We ran DFT (LDA) on Sc2AlN3 in I4/mmm and found that its frequency of the lowest Γ-point optical mode (negative values denote imaginary frequencies) is 151.2 cm^-1. When Co3PtNiSi5 in P4mm is calculated with PET-OMat-S (machine-learned potential), the frequency of the lowest Γ-point optical mode (negative values denote imaginary frequencies) is -58.57 cm^-1. We ran DFT-PBE on a sheet of GeSe (germanium selenide) (+1.5% biaxial strain in its plane) and found that its frequency of the lowest Γ-point optical mode (negative values denote imaginary frequencies) is 13.01 cm^-1. When SnSi3 in P3m1 is calculated with DFT (LDA), the frequency of the lowest Γ-point optical mode (negative values denote imaginary frequencies) is 65.52 cm^-1. We ran DFT-PBE on InGa3As2Sb2 in P3m1, no. 156 (+2.4% biaxial strain in the (0001) plane) and found that its frequency of the lowest Γ-point optical mode (negative values denote imaginary frequencies) is 31.80 cm^-1. We ran MACE-MPA-0 (machine-learned potential) on Au2AgInSn in P-6m2 and found that its frequency of the lowest Γ-point optical mode (negative values denote imaginary frequencies) is 28.23 cm^-1. We ran PET-OMat-S (machine-learned potential) on Ge2Mg2SeTe3 in P4/mmm and found that its frequency of the lowest Γ-point optical mode (negative values denote imaginary frequencies) is -100.9 cm^-1. We ran DFT-PBEsol on AlB2-type ZrB2 in P6/mmm and found that its frequency of the lowest Γ-point optical mode (negative values denote imaginary frequencies) is 461.3 cm^-1. We ran SevenNet-l3i5 (machine-learned potential) on Ni2AlSe2 in I4/mmm and found that its frequency of the lowest Γ-point optical mode (negative values denote imaginary frequencies) is -49.17 cm^-1. We ran DFT-PBEsol on Zn2GaAl3O8 in R-3m, no. 166 (on the lattice of Zn2InAl3O8) and found that its frequency of the lowest Γ-point optical mode (negative values denote imaginary frequencies) is 165.3 cm^-1, its ε∞ (isotropic average) is 3.753, its long-wavelength index of refraction (isotropic average) is 1.937 and its birefringence Δn (ne − no) is 0.058. When Mg2CdZnSe4 in Pm (-2% uniaxial strain along [100]) is calculated with DFT-PBE, the frequency of the lowest Γ-point optical mode (negative values denote imaginary frequencies) is 40.69 cm^-1. We ran PET-OMat-S (machine-learned potential) on Ca2BiBr in P-6m2 and found that its frequency of the lowest Γ-point optical mode (negative values denote imaginary frequencies) is 36.51 cm^-1. We ran PET-MAD-S 1.6+D3(BJ) (machine-learned potential) on a sheet of BiInBr6 (+4.8% biaxial strain in its plane) and found that its frequency of the lowest Γ-point optical mode (negative values denote imaginary frequencies) is 29.76 cm^-1. When 2H-zinc sulfide (-3.6% biaxial strain in the (11-20) plane) is calculated with DFT-PBE, the frequency of the lowest Γ-point optical mode (negative values denote imaginary frequencies) is 59.46 cm^-1, the ε∞ (isotropic average) is 5.873 and the long-wavelength index of refraction (isotropic average) is 2.423. In experiments on unstrained ZnS (F-43m), the refractive index is 2.364 (at 600 nm, minimum deviation in a prism). In experiments on unstrained ZnS (cubic, F-43m), the electronic permittivity is 5.13. We ran DFT (LDA) on Ge3Si in P-6m2 (-2% uniaxial strain along [0001]) and found that its frequency of the lowest Γ-point optical mode (negative values denote imaginary frequencies) is 50.65 cm^-1. We ran PET-OMat-S (machine-learned potential) on Ba2Zr2Co3O8 in I4/mmm, no. 139 and found that its frequency of the lowest Γ-point optical mode (negative values denote imaginary frequencies) is -225.3 cm^-1.